DFT results

crystal & symmetry & system & theory & remark & result & measured \\
\hline
ordered RbAu$_{3}$Si$_{0.5}$Ge$_{0.5}$ & R3m & - & SG4 & - & highest Γ-point phonon frequency of the simulation cell 320.1 cm⁻¹ & - \\
Rb3WO3F3 & R3 & +1.5% shear strain between [1-100] and [11-20] & r2SCAN & - & lowest ω$_{opt}$(Γ) (< 0 if imaginary) 51.62 cm⁻¹; direction-averaged optical dielectric constant 2.410; long-wavelength refractive index n$_{∞}$ averaged over polarisation directions 1.552 & - \\
Sc$_{3}$N$_{2}$ & P-3m1 & - & r2SCAN & - & density of electronic states g(E) within roughly 0.2 eV on either side of the Fermi level 0.321 states/eV per atom & - \\
Ga$_{3}$AlN$_{3}$As & Pm & - & LAK & - & density of electronic states g(E) within roughly 0.2 eV on either side of the Fermi level 0.027 states/eV per atom & - \\
BaSr$_{2}$GaO & P4/mmm & - & optB86b-vdW & - & ΔH$_{f}$ -1.33 eV per atom & - \\
BaPt$_{2}$Cd & R-3m & - & PET-OMat-S (machine-learned potential) & - & bulk modulus B$_{0}$ 53 GPa & - \\
V$_{2}$CuC & R-3m & - & r2SCAN+SOC & - & ΔH$_{f}$ -0.30 eV per atom & - \\
Cu$_{3}$PTe$_{4}$ & P-43m & - & rSCAN & - & ΔH$_{f}$ -0.03 eV per atom & - \\
FeCu$_{2}$Ga$_{4}$ & I4/mmm & - & r2SCAN+rVV10 & doubtful: a missing or small moment may come from starting with too little spin, or none & ΔH$_{f}$ -0.01 eV per atom & - \\
magnesium acetylide (MgC$_{2}$) & P6/mmm & fixed MgB$_{2}$ cell & PBEsol & - & (ρλ)_ab 3.934 10⁻¹⁶ Ω m²; ρλ product along [001] 15.68 10⁻¹⁶ Ω m² & - \\
In$_{4}$Al$_{3}$N$_{7}$ & R3m & - & PET-MAD-S 1.6 (machine-learned potential) & - & bulk modulus B$_{0}$ 163 GPa & - \\
K$_{2}$NaAuO & P4/mmm & - & PBEsol & - & bulk modulus B$_{0}$ 25 GPa & - \\
B$_{5}$N$_{3}$PAs & Imm2 & sheared by +1.5% between the [001] and [100] axes & PET-OMAD-S (machine-learned potential) & without LO-TO splitting & highest-frequency Γ mode without LO–TO splitting 1008 cm⁻¹ & - \\
TaCoNi & Imma & - & mBEEF & - & ΔH$_{f}$ -0.19 eV per atom & - \\
MgCu$_{2}$GeSeTe$_{3}$ & Cm & - & mBJ & - & hole effective mass (harmonic mean over directions) 0.364 mₑ & - \\
CGe$_{2}$Si$_{5}$ & I-42m & - & GW (G0W0 from HSE06) & - & computed bandgap energy 0.92 eV & - \\
B2 VRu & Pm-3m & -2% (111) biaxial strain & PET-OMAD-S (machine-learned potential) & - & strain energy 13.53 meV atom⁻¹; avg. in-plane stress (+ = tension) -8.392 GPa & - \\
Sc$_{5}$Au & C2/m & - & r2SCAN & - & density of electronic states g(E) within roughly 0.2 eV on either side of the Fermi level 1.284 states/eV per atom & - \\
cobalt carbodiimide (CoCN$_{2}$) & P6$_{3}$/mmc & -3% equibiaxial strain in (0001), other strain components zero & r2SCAN+rVV10 & - & density of electronic states g(E) within roughly 0.2 eV on either side of the Fermi level 0.303 states/eV per atom; strain energy 17.86 meV atom⁻¹; avg. in-plane stress (+ = tension) -11.53 GPa & - \\
ordered Cd$_{0.5}$Zn$_{0.5}$S$_{0.25}$Se$_{0.75}$ & R3m & - & HSE06 & - & computed minimum direct energy gap 1.630 eV & - \\
titanium diselenide (TiSe$_{2}$) & P2$_{1}$/c & - & HSE06 & - & computed bandgap energy 0.54 eV & TiSe2 (1T, normal state (1x1x1), P-3m1): band gap = 0.08 eV (300 K, ARPES) \\
CaSr3S4 & P4/mmm & +3% biaxial strain in the (100) plane, other dimensions held & vdW-DF-cx & - & computed minimum direct energy gap 2.467 eV & - \\
TiPdNiAl & F-43m & - & HSE06 & - & density of electronic states g(E) within roughly 0.2 eV on either side of the Fermi level 0.638 states/eV per atom; average Fermi velocity 3.889 10⁵ m/s & - \\
Li$_{2}$HgSnSeTe$_{3}$ & Cm & uniaxial ε_[010] = +2.4%, ε$_{⊥}$ = 0 & PET-OMat-S (machine-learned potential) & - & strain energy 2.745 meV atom⁻¹; uniaxial stress (tension positive) 1.108 GPa & - \\
ordered Sn$_{0.2}$Si$_{0.8}$C & I-4m2 & - & GFN1-xTB (tight binding) & - & average volume per atom 11.7 Å³/atom & - \\
ordered AlP$_{0.5}$Sb$_{0.5}$ & P-4m2 & -2% (110) biaxial strain & WC & - & computed minimum direct energy gap 0.429 eV & - \\
RbLiSnCl6 & P312 & at 4 GPa & HISS & - & computed minimum direct energy gap 5.091 eV & - \\
ZnNbF$_{6}$ & P312 & +0.8% (0001) biaxial strain & PBEsol & - & density of electronic states g(E) within roughly 0.2 eV on either side of the Fermi level 1.560 states/eV per atom; strain energy 0.456 meV atom⁻¹; avg. in-plane stress (+ = tension) 0.495 GPa & - \\
Ga$_{5}$AlAs$_{4}$Sb$_{2}$ & Pmm2 & - & HSE06 & - & computed minimum direct energy gap 0.861 eV; hole effective mass (harmonic mean over directions) 0.236 mₑ; G$_{Hill}$ 42.01 GPa; Young's modulus (Voigt–Reuss–Hill average) 103.8 GPa; Hill-averaged Poisson ratio 0.236; Vickers hardness (empirical model) 6.344 GPa & - \\
LiCuS & F-43m & - & HSE06 & - & computed minimum direct energy gap 2.276 eV & - \\
MnCuGa & P6$_{3}$/mmc & +1.6% (11-20) biaxial strain & PBEsol & - & lowest ω$_{opt}$(Γ) (< 0 if imaginary) 65.64 cm⁻¹ & - \\
ordered TiTa$_{0.5}$Nb$_{1.5}$ & P3m1 & fixed Ti$_{2}$TaW$_{3}$ cell & r2SCAN & - & ρ$_{ab}$ (phonon-limited, 300 K) 62.15 μΩ-cm; phonon-induced electrical resistivity in the c direction at 300 K 35.02 μΩ-cm; electron-phonon interaction constant lambda 1.278; electron mean free path λ (300 K) 1.811 nm & - \\